hexagonal LuNiGa in P$\bar{6}$m2, no. 187
functional: r2SCAN meta-GGA
volume: 17.3 Å³/atom

orthorhombic SrCaIr$_4$Ge$_4$ in Cmmm, no. 65, +1% isotropic strain within the (001) plane
functional: r2SCAN meta-GGA
volume: 18.7 Å³/atom

tetragonal Ba$_2$Sn in I4/mmm, no. 139
functional: vdW-DF2
volume: 50.0 Å³/atom

chalcopyrite zinc germanium arsenide in I$\bar{4}$2d, no. 122
functional: Hartree-Fock
volume: 24.1 Å³/atom
experiment: volume 22.40 Å³/atom (diffraction)

orthorhombic ReIr$_5$ in Cmmm, no. 65
functional: DFT (PBEsol)
remark: doubtful: it relaxed to a cell whose proportions differ from the given one's by over 8%
volume: 14.1 Å³/atom

InAl3As2Sb2 in R3m
functional: DFT (PBEsol)
volume: 27.2 Å³/atom

monoclinic Mg$_4$STe$_3$ in Cm, no. 8, -2% isotropic strain within the (001) plane
functional: r2SCAN meta-GGA
volume: 30.1 Å³/atom

tetragonal TiRh$_4$Zn$_2$Ga in P4/mmm, no. 123
functional: PET-OMat-S (machine-learned potential)
volume: 14.0 Å³/atom

RbAgSnCl6 in P312
functional: HSE06 hybrid DFT
volume: 33.0 Å³/atom

ordered In0.2Ga0.2Al0.6Sb in Imm2, #44
functional: r2SCAN meta-GGA
volume: 30.4 Å³/atom

monoclinic Mg$_2$Sn$_2$P$_3$As in C2, no. 5
functional: PET-MAD-S 1.6 (machine-learned potential)
volume: 25.8 Å³/atom

cubic ceria, -3% isotropic strain within the (110) plane
functional: r2SCAN meta-GGA
volume: 13.0 Å³/atom
experiment: unstrained CeO2 (Fm-3m): volume 13.20 Å³/atom (diffraction)

tetragonal CsN$_3$ (cesium azide) in P4/mmm, no. 123
functional: DFT-LDA
volume: 20.3 Å³/atom

HfPt2Zn in P4/mmm
functional: DFT-LDA
volume: 15.5 Å³/atom

Be3ZnS3Se in P3m1
functional: r2SCAN meta-GGA
volume: 16.4 Å³/atom

monoclinic Pb$_5$ZnSe$_6$ in C2/m, no. 12
functional: r2SCAN meta-GGA
volume: 27.8 Å³/atom

tetragonal SrPd$_2$P$_2$ in P4/mmm, no. 123
functional: LAK
volume: 18.6 Å³/atom
experiment: SrPd2P2 (I4/mmm): volume 17.48 Å³/atom (diffraction)

tetragonal TaNbZn in P4/nmm, no. 129
functional: PET-MAD-S 1.6 (machine-learned potential)
volume: 17.0 Å³/atom

orthorhombic InGaS$_3$ in Cmc2$_1$, no. 36, +1.5% isotropic strain within the (010) plane
functional: PET-OMat-S+D3(BJ) (machine-learned potential)
volume: 22.6 Å³/atom

hexagonal WNi$_2$Al in P6$_3$/mmc, no. 194
functional: SevenNet-0 (machine-learned potential)
volume: 13.2 Å³/atom

tetragonal Pb$_2$TiNbO$_6$ in P4/mmm, no. 123
functional: r2SCAN+rVV10
volume: 12.7 Å³/atom

Cs2ScLuS4 in P-3m1
functional: TM
volume: 26.2 Å³/atom

rhombohedral HfRh$_3$ in R$\bar{3}$m, no. 166
functional: r2SCAN meta-GGA
volume: 15.0 Å³/atom
experiment: HfRh3 (Pm-3m): volume 14.96 Å³/atom (diffraction)

monoclinic Ag$_3$InGa$_2$Te$_6$ in C2, no. 5
functional: optB88-vdW
volume: 33.4 Å³/atom

ScZrRuCo in P4mm, -1.2% biaxial strain in the (100) plane
functional: optPBE-vdW
volume: 16.2 Å³/atom

RaF2 in Fm-3m
functional: r2SCAN-L
volume: 21.6 Å³/atom
experiment: volume 21.65 Å³/atom (diffraction)

tetragonal Al$_2$TeSe$_4$ in I4/m, no. 87, uniaxial strain ε = -1% along [110]
functional: DFT-LDA
volume: 24.5 Å³/atom

Y2SnS in R-3m
functional: PET-OMAD-S (machine-learned potential)
volume: 23.8 Å³/atom

GaAlNP in P3m1, at 4.5 GPa
functional: B1WC
volume: 14.7 Å³/atom

rhombohedral FrKI$_2$ in R$\bar{3}$m, no. 166, +3% isotropic strain within the (0001) plane
functional: PET-MAD-S 1.6 (machine-learned potential)
volume: 55.0 Å³/atom

cubic CoV in Pm$\bar{3}$m, no. 221
functional: r2SCAN meta-GGA
volume: 12.1 Å³/atom

ScIn2N3 in Immm
functional: TM
volume: 12.3 Å³/atom